DFT results

Compound	Symmetry	Case	lab value	Method	Remark	Result
hafnium nitride	P-62m	biaxially strained by -3% in the (0001) plane	-	DFT-PBEsol	doubtful: the average over energy may be far from the value at the Fermi level itself, and can even change the other way	DOS within ~0.2 eV of E_F 0.502 states/eV per atom
Mo3Co2NiSi3	P3m1	-1% uniaxial strain along [1-100]	-	DFT-HSE06	-	DOS within ~0.2 eV of E_F 0.412 states/eV per atom; total energy per atom referenced to zero strain 0.270 meV per atom; uniaxial stress (tension positive) -0.866 GPa
lanthanum gold zinc silicide (LaAuZn2Si)	Imm2	-1.2% [100] uniaxial strain	-	DFT-PBEsol	-	DOS within ~0.2 eV of E_F 0.353 states/eV per atom; total energy per atom referenced to zero strain 0.789 meV per atom; uniaxial stress (tension positive) -1.082 GPa
Pd-Pt-In compound PdPt3In4	Im-3m	+0.75% [110] uniaxial strain	-	SCAN+rVV10	-	DOS within ~0.2 eV of E_F 0.317 states/eV per atom
TiPt3Al5	Imm2	+1% uniaxial strain along [100]	-	LAK	-	DOS within ~0.2 eV of E_F 0.530 states/eV per atom
B19 TiPd	Pmma	+0.5% [001] uniaxial strain	-	r²SCAN+SOC	-	DOS within ~0.2 eV of E_F 1.032 states/eV per atom; average Fermi velocity 3.227 10⁵ m/s
YbAg2P2	P-3m1	-	-	DFT-PBEsol	-	DOS within ~0.2 eV of E_F 0.907 states/eV per atom; G_H 36.47 GPa; modulus of elasticity (Hill average) 96.32 GPa; C11 140.6 GPa; C12 61.53 GPa; C13 69.93 GPa
yttrium nickel zinc germanide (Y2Ni3ZnGe4)	P-4m2	at p = 12 GPa	-	DFT-PBEsol	-	DOS within ~0.2 eV of E_F 0.324 states/eV per atom
rubidium indium gold hydride (Rb2InAuH6)	I4/mmm	-	-	DFT-r2SCAN	-	DOS within ~0.2 eV of E_F 0.090 states/eV per atom
Ni-Fe-Co compound Ni2FeCo	I-4m2	-	-	HSE03	-	DOS within ~0.2 eV of E_F 0.351 states/eV per atom; spin polarization around the Fermi energy -39.70 %; highest spin moment of any atom 3.273 Bohr magnetons
Fe-Mn-Ni compound FeMnNi3	Cmcm	at p = 10 GPa	-	TM	-	DOS within ~0.2 eV of E_F 0.665 states/eV per atom; spin polarization around the Fermi energy -59.28 %; highest spin moment of any atom 3.355 Bohr magnetons
CuAl2-type dimolybdenum boride	-	-	-	DFT-r2SCAN	-	DOS within ~0.2 eV of E_F 0.646 states/eV per atom
calcium scandium antimonide (CaScSb2)	I4/mmm	-	-	LDA (VWN)	-	DOS within ~0.2 eV of E_F 0.786 states/eV per atom
Ba-Ag-Sn compound BaAg2Sn3	P6/mmm	-	-	v2-sregTM	-	DOS within ~0.2 eV of E_F 0.424 states/eV per atom
D019 Fe3Ge	P6_3/mmc	+2.4% [0001] uniaxial strain	unstrained Fe3Ge (hexagonal kagome, Mn3Sn type, P63/mmc): ordered moment 2 μB (for Fe)	DFT-PBEsol	-	DOS within ~0.2 eV of E_F 0.701 states/eV per atom; spin polarization around the Fermi energy -26.19 %; highest spin moment of any atom 2.103 Bohr magnetons; total energy per atom referenced to zero strain 5.855 meV per atom; uniaxial stress (tension positive) 6.800 GPa
Ti-Ta-Co-Al compound Ti3TaCoAl5	P4mm	-	-	N12	-	DOS within ~0.2 eV of E_F 0.734 states/eV per atom
Ti4RuCo4Ni	P4/mmm	-0.75% biaxial strain in the (001) plane	-	DFT-PBEsol	-	DOS within ~0.2 eV of E_F 0.987 states/eV per atom; total energy per atom referenced to zero strain 2.140 meV per atom; mean in-plane stress (negative in compression) -3.095 GPa
Zr-Pt-Cu compound Zr4PtCu	I422	biaxially strained by -1% in the (100) plane	-	DFT-PBEsol	-	DOS within ~0.2 eV of E_F 1.064 states/eV per atom; total energy per atom referenced to zero strain 2.036 meV per atom; mean in-plane stress (negative in compression) -1.678 GPa
strontium arsenide (SrAs)	C2/m	-	-	DFT (LDA)	doubtful: the average over energy may be far from the value at the Fermi level itself, and can even change the other way	DOS within ~0.2 eV of E_F 0.530 states/eV per atom
Ru3Ni3Ge2Si2	Cm	-	-	DFT-HSE06	-	DOS within ~0.2 eV of E_F 0.349 states/eV per atom
vanadium(III) chloride	C2/m	-	-	DFT-PBEsol	-	DOS within ~0.2 eV of E_F 1.000 states/eV per atom; spin polarization around the Fermi energy 100 %; highest spin moment of any atom 1.786 Bohr magnetons
hexagonal Ti3Sn	-	-	-	DFT-PBEsol	-	DOS within ~0.2 eV of E_F 1.074 states/eV per atom
CdI2-type zirconium ditelluride	-	sheared by +3.6% between the [11-20] and [1-100] axes	-	HSE06+D3(BJ)	-	DOS within ~0.2 eV of E_F 0.136 states/eV per atom
barium magnesium copper phosphide (BaMgCu2P2)	P-3m1	+3% biaxial strain in (10-10), no Poisson relaxation	-	v2-sregTM	-	DOS within ~0.2 eV of E_F 0.126 states/eV per atom
silver	-	-	-	DFT-r2SCAN	-	DOS within ~0.2 eV of E_F 0.257 states/eV per atom; average Fermi velocity 14.73 10⁵ m/s
LaMnNP	P4/nmm	+3% biaxial strain in (001), no Poisson relaxation	-	DFT-PBEsol	-	DOS within ~0.2 eV of E_F 0.516 states/eV per atom; spin polarization around the Fermi energy -30.06 %; highest spin moment of any atom 1.349 Bohr magnetons; magnetocrystalline anisotropy per atom (positive favours an easy axis over an easy plane) 0.102 meV per atom; magnetocrystalline anisotropy constant K (K > 0 for an easy axis) 1.061 MJ/m³; m_L (most magnetic element) 0.011 Bohr magnetons
MoRuCo4	F-43m	-	-	LDA (VWN)	-	DOS within ~0.2 eV of E_F 1.802 states/eV per atom; spin polarization around the Fermi energy -38.54 %; highest spin moment of any atom 0.700 Bohr magnetons
B2 TiAu	-	at p = 2.5 GPa	TiAu (orthorhombic Pmma) at ambient pressure: ordered moment 0.15 μB (for Ti, neutron diffraction)	HSEsol	-	DOS within ~0.2 eV of E_F 0.503 states/eV per atom; spin polarization around the Fermi energy 15.60 %; highest spin moment of any atom 0.981 Bohr magnetons
Ca-Ag-Ga compound Ca3Ag2Ga	P4/mmm	biaxially strained by -1% in the (100) plane	-	DFT-HSE06	-	DOS within ~0.2 eV of E_F 0.575 states/eV per atom; total energy per atom referenced to zero strain 1.289 meV per atom; mean in-plane stress (negative in compression) -0.692 GPa
V2Cu	P-3m1	-	-	DFT-r2SCAN	-	DOS within ~0.2 eV of E_F 1.185 states/eV per atom
TiSn2Se6	-	sheet	-	DFT (LDA)	-	DOS within ~0.2 eV of E_F 0.232 states/eV per atom
hafnium zirconium vanadium nitride (Hf2ZrVN4)	Pmmm	-	-	optB86b-vdW	-	DOS within ~0.2 eV of E_F 0.527 states/eV per atom; highest spin moment of any atom 0.000 Bohr magnetons